Computed values

KCaClBr2 (Cmcm) by HISS+SOC -> calculated smallest direct gap 6.317 eV, hole mass (harmonic mean over directions) 1.318 m_e
InGa3N4 (I-42m), (100) surface, 11.6 Å film by HISS -> calculated smallest direct gap 1.939 eV [expt.: In0.25Ga0.75N (alloy, wurtzite, P63mc): band gap 2.71 eV (film, spectroscopic ellipsometry)]